- triclinic C4H8N10O8 (P-1, #2), under biaxial strain of +3% in the (001) plane: rVV10 (remark: doubtful) m_e* 5.61 m_e
- monoclinic AuP3O8 (C2/m, #12): r2SCAN theoretical density 4.536 g/cm³, unit-cell parameter a 7.697 Å, b-axis length 4.828 Å, cell angle beta (conventional cell) 99.58 °
- cubic TlWCl6 (F-43m, #216): PET-MAD-S 1.6 (machine-learned potential) G_Hill 5.04 GPa, Hill-averaged Young's modulus 13.30 GPa, elastic stiffness c11 15.58 GPa, elastic stiffness c12 10.71 GPa, elastic stiffness c44 8.17 GPa, VRH Poisson's ratio 0.320
- tetragonal Sn2PbSrO6 (P4/nbm, #125): GW (G0W0@HSE06) calculated bandgap energy 3.8 eV
- orthorhombic SiI3At (Pmn21, #31), at 6 GPa: r2SCAN+D3(BJ) m_e* 0.43 m_e
- orthorhombic WTa11 (Cmmm, #65): PET-OMAD-S (machine-learned potential) cell volume per atom 17 Å^3/atom
- triclinic C9H5N (P-1, #2), at 0.5 GPa: r2SCAN+rVV10 (remark: doubtful) m_e* 2.13 m_e
- orthorhombic PdHf2N (Cmcm, #63): MS1 electronic density of states near the Fermi level (within about 0.2 eV) 0.627 states/eV per atom
- tetragonal SnCu6Ge (P4/mmm, #123): PBEsol calculated bandgap energy 0.0 eV
- orthorhombic In2Ba (Imma, #74): HISS calculated bandgap energy 0.0 eV
- wurtzite cadmium(II) sulfide (P63mc, #186): HSE06 unit-cell parameter a 4.173 Å, length of lattice vector c 6.780 Å, theoretical density 4.693 g/cm³, mean nearest-neighbour (NN) spacing 2.550 Å, minimum first-shell coordination distance d_min of S 2.550 Å, maximum first-shell S–neighbour separation r_max 2.556 Å; vs observed: a = 4.136, c = 6.714 Å (hexagonal, 300 K), density = 4.82 g/cm³ (hexagonal, 298 K)
- orthorhombic Ag2AlRu6Nb3 (Immm, #71): PBEsol E_f -0.1 eV per atom
- trigonal Fe2Ba3GeO9 (P-3m1, #164): HSE06 magnetic moment 0.5 μ_B/atom
- monoclinic Cu2AgCo (P2/m, #10): LDA (remark: without LO-TO splitting) highest-frequency Γ mode without LO–TO splitting 293 cm^-1
- hexagonal Al3Pd2Hf3 (P-62m, #189), using the Hf3Pd2In3 cell parameters: HSE06 calculated bandgap energy 0.0 eV
- ZnSe (P63/mmc): HSE06 (remark: doubtful) calculated bandgap energy 0.7 eV; vs observed: ZnSe (F-43m): band gap = 2.8 eV (0 K)
- tetragonal InYCs2I6 (P4/mmm, #123): r2SCAN cell volume per atom 50 Å^3/atom
- h-gallium(II) telluride, at 2 GPa: TASK calculated bandgap energy 0.7 eV; vs observed: GaTe (P63/mmc): smallest direct gap = 1.45 eV (film, optical transmission)
- cubic InNiPtMg (F-43m, #216): LDA cell volume per atom 15 Å^3/atom
- trigonal GaIn5Sb5As (P3m1, #156), under biaxial strain of +0.75% in the (0001) plane: PET-OMAD-S+D3(BJ) (machine-learned potential) strain energy per atom 1.022 meV atom⁻¹, mean in-plane stress (negative in compression) 0.697 GPa
- trigonal VMoTe4 (P-3m1, #164), under biaxial strain of -1% in the (0001) plane: rev-vdW-DF2 magnetic moment 0.1 μ_B/atom
- triclinic Ga2HgO2Se2 (P1, #1): PBEsol G_Hill 20.97 GPa, Hill-averaged Young's modulus 55.09 GPa, VRH Poisson's ratio 0.313, polycrystalline longitudinal elastic wave velocity v_l 3.476 km/s, transverse sound velocity v_t of the polycrystalline aggregate 1.812 km/s
- triclinic C18H10S4 (P-1, #2), at 2 GPa: HSE06+D3 calculated direct gap E_g,dir 1.584 eV
- tetragonal FeLaMg2Ba (P4/mmm, #123), under biaxial strain of -2% in the (001) plane: TM electronic density of states near the Fermi level (within about 0.2 eV) 0.885 states/eV per atom, strain energy per atom 4.940 meV atom⁻¹, mean in-plane stress (negative in compression) -1.538 GPa
- AgCd2AlSe4 (P1), P1 order with 50% unlike pairs: r2SCAN E_f -0.7 eV per atom
- monoclinic SnMo2ZrSe8 (P2/m, #10): GFN1-xTB (tight binding) (remark: doubtful: it relaxed to a cell whose proportions differ from the given one's by over 8%) cell volume per atom 21 Å^3/atom
- CaBaP2Te3Se3 (P1): M06-SX calculated bandgap energy 2.3 eV
- orthorhombic Ta2TiGe6 (C222, #21), uniaxial strain ∥ [001]: +2.4%: BEEF-vdW (remark: doubtful) strain energy per atom 8.765 meV atom⁻¹
- orthorhombic Mg4SSe2Te (C222, #21), +1.6% [001] uniaxial strain, lateral dimensions fixed: HSE12s calculated direct gap E_g,dir 3.248 eV
- monoclinic CdSnMg2Te4 (C2/m, #12): r2SCAN K_0 49 GPa
- trigonal PdIr5 (P-3m1, #164): WC electronic density of states near the Fermi level (within about 0.2 eV) 1.037 states/eV per atom
- tetragonal Zn4SnSe5 (I4/mmm, #139): r2SCAN electronic density of states near the Fermi level (within about 0.2 eV) 0.177 states/eV per atom